ordered Cd0.8Hg0.2O [C2/m, #12], (001) plane strained biaxially by +2.4% by DFT (r2SCAN) => longest distance from Hg to its first shell of neighbours 2.519 Å, strain normal to the (001) plane -2.592 %
Ta4InSnC2 [P-6m2, #187] by HSEsol (remark: without LO-TO splitting) => top optical phonon 696 cm⁻¹
Sn2CSi5 [Cmm2, #35] by LAK (remark: doubtful: it includes the strain energy of another functional's geometry) => energy of formation 0.41 eV per atom
SrRuTeO6 [P312, #149], (0001) plane strained biaxially by -2.25% by DFT (PBEsol) (remark: doubtful: the gap is so narrow that the bands may be crossed or inverted) => calculated band gap 0.05 eV
AgS [C2/c, #15] by DFT (r2SCAN) => density of states within about 0.4 eV of the Fermi level 0.388 states/eV per atom, shear modulus (Hill average) 14.54 GPa, Young's modulus (Hill average) 39.73 GPa, Poisson's ratio (Hill average) 0.366, longitudinal speed of sound in a polycrystal 3.433 km/s, transverse speed of sound in a polycrystal 1.579 km/s
Cd4MnPd5 [P4/mmm, #123], (110)-layered antiferromagnetic order by DFT (PBEsol) => net moment 0.00 μB per atom
Ni2SiO4 spinel, (001) plane strained biaxially by +3% by r2SCAN+rVV10 => largest spin moment on one atom 1.670 μB [experiment: unstrained Ni2SiO4 (Pnma): ordered moment 2.08 μB (for Ni, 2 K, neutron powder diffraction)]
Fe6PtPdMn2 [P4mm, #99] by hybrid DFT (HSE06) => density of states within about 0.2 eV of the Fermi level 0.416 states/eV per atom, spin polarisation near the Fermi level -46.29 %, largest spin moment on one atom 3.966 μB
Fe2NiZnN [P4/mmm] by SOGGA => bulk modulus 203 GPa
monoclinic benzene (C6H6) [P21/c, #14], biaxially strained by +3% in the (001) plane, cell otherwise fixed by HSE06+D3 => calculated smallest direct gap 5.506 eV, energy relative to the unstrained cell 0.182 meV/atom, mean in-plane stress, positive in tension 0.455 GPa
Co3Fe [P63/mmc, #194] by AM05 => volume 10.5 Å³ per atom
ordered Ta0.5Nb0.5Pd3 [P21/m, #11], pressurized to 4 GPa by DFT (PBEsol) => density of states within about 0.4 eV of the Fermi level 0.545 states/eV per atom
N2Se3O [Cc, #9] by rev-vdW-DF2 (remark: doubtful) => mean electron mass 2.58 electron masses
NbMo3Se2Te6 [P3m1, #156] by vdW-DF2 => density of states within about 0.4 eV of the Fermi level 0.394 states/eV per atom
Pt2Se3 [R-3m, #166] by r2SCAN+D3(BJ) => volume 20.1 Å³ per atom
ordered Mg0.6Hg0.4Te [I-4m2, #119] by r2SCAN+SOC (remark: doubtful: it includes the strain energy of another functional's geometry) => energy of formation -0.70 eV per atom
Sc4CoCu2Ga [R-3m], -2.4% biaxial strain in the (10-10) plane by DFT (PBEsol) => density of states within about 0.2 eV of the Fermi level 0.620 states/eV per atom, energy relative to the unstrained cell 10.56 meV/atom, mean in-plane stress, positive in tension -4.319 GPa
ordered Ag2Te0.5Se2.5 [I4/m, #87] by DFT (PBEsol) => volume 20.9 Å³ per atom
Zr4NO [I41md, #109], uniaxially strained by -3% along [001], zero transverse strain by MACE-MPA-0 (machine-learned potential) => energy relative to the unstrained cell 13.13 meV/atom, uniaxial stress, positive in tension -8.752 GPa
Hf2GeSiO8 [I-4], +0.5% biaxial strain in the (001) plane by SCAN (remark: doubtful) => hole mass (harmonic mean over directions) 1.491 m_e
La2CoSiGe [Cm, #8], uniaxially strained by -2.4% along [100], zero transverse strain by DFT (r2SCAN) => calculated band gap 0.00 eV
Hf2FeIn [P4/mmm, #123] by DFT (PBEsol) => density of states within about 0.2 eV of the Fermi level 0.719 states/eV per atom, mean Fermi velocity 3.232 10⁵ m/s, spin polarisation near the Fermi level 24.71 %, largest spin moment on one atom 0.943 μB
HfFe5 [F-43m, #216], (001) plane strained biaxially by -2% by hybrid DFT (HSE06) => density of states within about 0.2 eV of the Fermi level 0.223 states/eV per atom, spin polarisation near the Fermi level 24.05 %, largest spin moment on one atom 3.128 μB
V2Ir [I4/mmm, #139] by DFT (r2SCAN) => density of states within about 0.2 eV of the Fermi level 1.122 states/eV per atom, mean Fermi velocity 3.406 10⁵ m/s, shear modulus (Hill average) 97.73 GPa, Young's modulus (Hill average) 260.7 GPa, elastic constant C11 375.3 GPa, elastic constant C12 231.7 GPa